First-principles data

We ran r2SCAN+U+rVV10 on Cs<sub>3</sub>Mn<sub>2</sub>Br<sub>8</sub> (R-3m) and found that its calculated E<sub>gap</sub> is 0.0 eV.
We ran HSE06 on CoMn<sub>2</sub>SiO<sub>4</sub> (Cm) and found that its calculated E<sub>gap</sub> is 1.4 eV.
We ran HSE06 on Y3BiO6 (R-3) and found that its calculated E<sub>gap</sub> is 3.8 eV.
We ran HSE06 on Cs<sub>2</sub>LiCl<sub>3</sub> (Cmcm) and found that its calculated E<sub>gap</sub> is 6.6 eV.
When PdSnSe (P2<sub>1</sub>3) is calculated with HSE06, the calculated E<sub>gap</sub> is 0.0 eV.
When Pd<sub>3</sub>Bi<sub>2</sub>P (Cmcm) is calculated with r2SCAN, the calculated E<sub>gap</sub> is 0.0 eV.
When CsCuFe<sub>2</sub>Br<sub>8</sub> (C2/m) is calculated with HSE06, the calculated E<sub>gap</sub> is 1.8 eV.
When BaIn<sub>2</sub>Al<sub>2</sub> (P4/nmm) is calculated with r2SCAN, the calculated E<sub>gap</sub> is 0.0 eV.
We ran HSE06 on Np<sub>3</sub>Se<sub>5</sub> (Pnma) and found that its calculated E<sub>gap</sub> is 1.1 eV.
We ran HSE06 on ZnAs (P-1) and found that its calculated E<sub>gap</sub> is 0.0 eV. When ZnAs (Pbca) is measured, the band gap is 0.9 eV (diffuse reflectance).
When LaErS<sub>3</sub> (P2<sub>1</sub>/m) is calculated with HSE06 (remark: 4f levels left out), the calculated E<sub>gap</sub> is 1.5 eV. Measurements on LaErS3 (Pnma) find a band gap of 1.6 eV (diffuse reflectance).
We ran HSE06 on C13H10FNO (P21) and found that its calculated E<sub>gap</sub> is 3.6 eV.
We ran HSE06 on BaAl2GeSi (P3m1) and found that its calculated E<sub>gap</sub> is 0.0 eV.
We ran r2SCAN on LiV<sub>2</sub>Se<sub>4</sub> (C2/m) and found that its calculated E<sub>gap</sub> is 0.0 eV.
When C4H12Cl4Se2Te (P21/c) is calculated with HSE06, the calculated E<sub>gap</sub> is 2.3 eV.
When Bi<sub>4</sub>GeSe<sub>7</sub> (P-3m1) is calculated with HSE06, the calculated E<sub>gap</sub> is 0.9 eV.
When C12H38CuN16O12 (P-1) is calculated with r2SCAN+rVV10, the calculated E<sub>gap</sub> is 1.5 eV.
When Ca<sub>5</sub>MnN<sub>5</sub> (Pbcm) is calculated with HSE06, the calculated E<sub>gap</sub> is 2.2 eV.
We ran HSE06 on C<sub>2</sub>H<sub>8</sub>CaN<sub>8</sub>O<sub>6</sub> (C2/c) and found that its calculated E<sub>gap</sub> is 4.6 eV.
We ran r2SCAN on TaCoNiGa (F-43m) and found that its calculated E<sub>gap</sub> is 0.0 eV.
We ran r2SCAN+rVV10 on Sr<sub>2</sub>Rh<sub>3</sub>CuBi<sub>4</sub> (P-4m2) and found that its calculated E<sub>gap</sub> is 0.0 eV.
We ran HSE06 on K<sub>2</sub>HgTiO<sub>4</sub> (C2) and found that its calculated E<sub>gap</sub> is 3.8 eV.
When NaLiNi(PO<sub>4</sub>)F (P2<sub>1</sub>/c) is calculated with HSE06, the calculated E<sub>gap</sub> is 5.8 eV.
We ran r2SCAN+U on RbNa<sub>2</sub>MoO<sub>4</sub> (I-42m) and found that its calculated E<sub>gap</sub> is 1.2 eV.
We ran HSE06 on Cs<sub>3</sub>HTe (Pm-3m) and found that its calculated E<sub>gap</sub> is 3.2 eV.
When CaSeO4·2H2O (C2/c) is calculated with HSE06, the calculated E<sub>gap</sub> is 6.4 eV.
We ran r2SCAN+rVV10 on Sr6I7Br5 (Amm2) and found that its calculated E<sub>gap</sub> is 4.4 eV.
We ran GW (G0W0@r2SCAN) on AgB<sub>3</sub>O<sub>5</sub> (Pna2<sub>1</sub>) and found that its calculated E<sub>gap</sub> is 4.7 eV.
We ran HSE06 on Fe<sub>2</sub>Ni<sub>5</sub>Pd<sub>2</sub> (C2/m) and found that its calculated E<sub>gap</sub> is 0.0 eV.
We ran HSE06 on cubic Ag2O (Pn-3m) and found that its calculated E<sub>gap</sub> is 1.1 eV. Experimentally, it has a band gap of 1.2 eV (approximate value).
We ran HSE06 on MnGeO<sub>3</sub> (C2/c) and found that its calculated E<sub>gap</sub> is 2.6 eV.
We ran HSE06 on FeV(PO<sub>4</sub>)<sub>2</sub>F<sub>2</sub> (P-1) and found that its calculated E<sub>gap</sub> is 2.5 eV.